{"compound": "orthorhombic NbY3N4", "space_group": "Cmmm, #65", "method": "r²SCAN+SOC", "density of states within about 0.2 eV of the Fermi level [states/eV per atom]": 0.239}
{"compound": "orthorhombic Rh2SrGeAs", "space_group": "Fmm2, #42", "method": "PET-OMAD-S (machine-learned potential)", "volume [Å³/atom]": 18}
{"compound": "trigonal HfW2Si2C5", "space_group": "P3m1, #156", "method": "LDA", "density of states within about 0.2 eV of the Fermi level [states/eV per atom]": 0.542}
{"compound": "hexagonal Zr5Sc", "space_group": "P-62m, #189", "method": "r2SCAN", "lattice constant a [Å]": 5.641, "lattice constant c [Å]": 5.129, "density [g/cm³]": 5.887, "mean distance to the nearest neighbour [Å]": 3.176}
{"compound": "Cd3BiI3", "space_group": "Pm", "method": "r2SCAN", "transverse speed of sound in a polycrystal [km/s]": 0.955, "elastic Debye temperature [K]": 90.90}
{"compound": "orthorhombic AgCuV3", "space_group": "Cmcm, #63", "method": "LDA", "remark": "doubtful: it includes the strain energy of another functional's geometry", "energy of mixing from V3Ag2 and V3Cu2 in the I4/mmm structure [meV/atom]": 46.26}
{"compound": "L12 MnNi3", "method": "PBEsol", "remark": "without LO-TO splitting", "highest zone-center phonon frequency [cm-1]": 300}
{"compound": "tetragonal AgEuSeF", "space_group": "P4/nmm, #129", "lab value": "volume 19.89 Å³/atom (293 K, diffraction)", "method": "r2SCAN", "volume [Å³/atom]": 20}
{"compound": "rhombohedral Zn3PtSr2", "space_group": "R-3m, #166", "method": "MACE-MPA-0 (machine-learned potential)", "shear modulus (Hill average) [GPa]": 21.91, "Young's modulus (Hill average) [GPa]": 57.68, "elastic constant C11 [GPa]": 82.20, "elastic constant C12 [GPa]": 38.06, "elastic constant C13 [GPa]": 39.23, "elastic constant C33 [GPa]": 73.49}
{"compound": "Sn2CdO2Cl2", "space_group": "C2/m", "method": "HSE06", "calculated smallest direct gap [eV]": 3.125}
{"compound": "rhombohedral ordered Mg0.25Zn0.75S0.5Se0.5", "space_group": "R3m, #160", "system": "-1% uniaxial strain along [0001]", "method": "PBEsol", "lowest optical phonon at the zone centre (negative if imaginary) [cm⁻¹]": 43.09, "mean electronic relative permittivity": 6.099, "long-wavelength refractive index (mean over directions)": 2.470, "birefringence (extraordinary less ordinary index)": -0.028}
{"compound": "tetragonal Al2VF4", "space_group": "I4/mmm, #139", "method": "LDA+SOC", "largest spin moment on one atom [μB]": 2.042, "largest orbital moment on one atom, in size [μB]": 0.050}